Within DFT (PBE), GaCuPCl (R3m) (uniaxial strain ε = +3% along [0001]) is found to have a cell parameter a of 3.856 Å, a unit-cell edge length c of 19.96 Å, a theoretical density of 3.871 g/cm^3, an average nearest-neighbor distance of 2.317 Å, a shortest P nearest-neighbour distance of 2.211 Å and a d_max from P to its first coordination shell of 2.330 Å.
Within DFT (PBEsol), RuCo2Cu (Cm) (-1.5% biaxial strain in the (100) plane) is found to have a magnetic moment per atom of 0.85 μ_B/atom.
Within EAM (force field), MgAl (R-3m) is found to have an average volume per atom of 19.2 A^3/atom.
Within SevenNet-l3i5 (machine-learned potential), silver indium sulfide (AgInS2) (R-3m) is found to have an average volume per atom of 20.3 A^3/atom. When it is measured, the volume is 19.76 Å³/atom (diffraction).
Ag3TlSe2 (C2/m) (-2.4% equibiaxial strain in (001), other strain components zero) was studied in r2SCAN meta-GGA, where its strain energy per atom equals 8.731 meV/atom and its half-trace of the in-plane stress tensor (compression negative) equals -2.542 GPa.
Within DFT (PBEsol), LaTiO2S (P4/mmm) (at 8 GPa) is found to have a mean density of states in a window of roughly ±0.2 eV centred on EF of 0.357 states/eV per atom.
Within GFN1-xTB (tight binding), GeSi2N4 (Pm) is found to have a directionally averaged hole effective mass (harmonic mean) of 1.967 mₑ.
SnZrO4 (Cmmm) was studied in DFT (PBE) (remark: without LO-TO splitting), where its highest phonon wavenumber at q = 0 (without LO–TO splitting) equals 722 cm⁻¹.